Formula & Space group & System & Theory & Remark & Result & lab value \\
\hline
Cd₂FeGeO₅ & P4/nmm & - & r²SCAN & - & magnetization M 0.46 μB/atom & - \\
PbHgSe₂ & P4̄m2 & - & CHGNet 0.3.0 (machine-learned potential) & doubtful: it relaxed to a cell whose proportions differ from the given one's by over 8% & volume per atom 34.2 Å3/atom & - \\
cinnabar HgTe & P3₁21 & - & HSE & - & theoretical band gap E_g 0.70 eV & HgTe (zincblende, F-43m): band gap = 0.0 eV (298 K, zero-gap, direct) \\
NbMoTe4 & P-6m2 & +3.6% biaxial strain in the (0001) plane & rev-vdW-DF2 & doubtful & E(ε) − E(0) 26.67 meV/atom & - \\
CdZnTe₂ & P4̄m2 & - & LDA & - & volume per atom 30.6 Å3/atom & - \\
Sr₂HfSnO₆ & I4/m & - & HSE06@PBE & - & theoretical smallest valence-to-conduction band gap at the same k-point 6.008 eV & - \\
BaMnSb2 & I4/mmm & - & GGA-PBE & - & length of lattice vector a 4.459 Å; lattice parameter c 24.55 Å; ρ 5.931 g/cm3; mean nearest-neighbor separation 3.050 Å; shortest bond length from Sb to its first coordination sphere 2.735 Å; longest center-to-vertex distance in the Sb coordination polyhedron 3.153 Å & a = 4.53, c = 24.34 Å (diffraction) \\
Cs₂SiF₆ & Fm3̄m & -1% uniaxial strain along [111] & r2SCAN+D3(BJ) & - & E(ε) − E(0) 0.127 meV/atom; uniaxial stress (+ tensile, − compressive) -0.207 GPa & - \\
W & Im3̄m & - & GGA-PBEsol & - & volume per atom 15.7 Å3/atom & volume = 15.85 Å³/atom (298 K, diffraction) \\
GdGaO₃ & R3c & - & SevenNet-0 (machine-learned potential) & - & c44 60.38 GPa & - \\
WSeTe & P6̄m2 & +3% biaxial strain in the (0001) plane & GLLB-SC & - & conduction-band effective mass 0.42 m_e & - \\
Sr₂Cu₃O₄Br₂ & I4/mmm & +1% uniaxial strain along [001], other dimensions held & vdW-DF & - & D(E) averaged from about 0.4 eV below to about 0.4 eV above E_F 0.305 states/eV per atom; maximum site-projected spin moment 0.000 μ_B & - \\
Ru₂Co₂CuAl₃ & P2/m & - & SevenNet-0 (machine-learned potential) & without LO-TO splitting & highest optical phonon frequency at Γ 347 cm^-1 & - \\
Cd₆S₂Se₃Te & P3m1 & - & GGA-PBEsol & without LO-TO splitting & highest optical phonon frequency at Γ 285 cm^-1 & - \\
trigonal Te & P3₁21 & - & revPBE & - & lowest q = 0 optical phonon frequency ν_opt (minus sign if imaginary) 79.56 cm^-1 & - \\
W₃ReSe₈ & Pmm2 & - & r²SCAN & doubtful: it includes the strain energy of another functional's geometry & E_form -0.47 eV per atom & - \\
Mg2ZnO3 & P-3m1 & -3.6% uniaxial strain along [0001] & GGA-PBE & without LO-TO splitting & highest optical phonon frequency at Γ 610 cm^-1 & - \\
Sc₆InN₇ & R3̄m & -2% uniaxial strain along [11-20] & MACE-MPA-0 (machine-learned potential) & - & volume per atom 11.6 Å3/atom & - \\
CdCoSeTe & Cm & - & HSE & - & maximum site-projected spin moment 2.371 μ_B & - \\
Mg₄ZrN₄ & P4̄3m & - & TPSS & - & volume per atom 13.3 Å3/atom & - \\
AuAg₉In₂ & Cmmm & - & PET-OMAD-S (machine-learned potential) & - & VRH shear modulus G 31.35 GPa; polycrystalline Young's modulus (Hill) 85.70 GPa & - \\
SiGe & Pmma & at 6 GPa & SevenNet-l3i5 (machine-learned potential) & without LO-TO splitting & highest optical phonon frequency at Γ 494 cm^-1 & Si0.5Ge0.5 (diamond-type random alloy, Fd-3m): highest zone-centre phonon = 490 cm⁻¹ (film, 300 K, Raman scattering) \\
Pb₂ZrTiO₆ & I4/m & - & PBE+U & - & volume per atom 13.5 Å3/atom & - \\
CaMg₂Bi₂ & P3̄m1 & -0.5% uniaxial strain along [1-100] & GGA-PBEsol & - & lowest q = 0 optical phonon frequency ν_opt (minus sign if imaginary) 55.78 cm^-1 & - \\
Ba2SrTi3O9 & P4/mmm & - & r²SCAN & - & length of lattice vector a 3.970 Å; lattice parameter c 11.91 Å; ρ 5.750 g/cm3; mean nearest-neighbor separation 2.139 Å & - \\
In₂GaAlO₆ & P6̄m2 & -1.5% biaxial strain in the (0001) plane & MACE-MPA-0 (machine-learned potential) & - & volume per atom 11.4 Å3/atom & - \\
TaNb3AsP3 & Cm & +3% biaxial strain in the (001) plane & LDA & doubtful & D(E) averaged from about 0.2 eV below to about 0.2 eV above E_F 0.160 states/eV per atom & - \\
CeZn₅ & P6/mmm & +2.4% biaxial strain in the (11-20) plane & RPBE+D3 & - & maximum site-projected spin moment 0.718 μ_B & - \\
VWO₄ & Cmmm & on the lattice of NbWO4 & GGA-PBEsol & doubtful & maximum site-projected spin moment 1.340 μ_B & - \\
Na₂ZnHfO₄ & C2/m & - & PBE0 & - & theoretical smallest valence-to-conduction band gap at the same k-point 5.801 eV & - \\
Al₂ZrO₅ & Cmcm & - & MACE-MPA-0 (machine-learned potential) & - & lowest q = 0 optical phonon frequency ν_opt (minus sign if imaginary) -65.87 cm^-1 & - \\
GaScO3 & P3m1 & - & MACE-MPA-0+D3(BJ) (machine-learned potential) & - & c44 38.69 GPa; Poisson's ratio (Voigt–Reuss–Hill average) 0.248 & - \\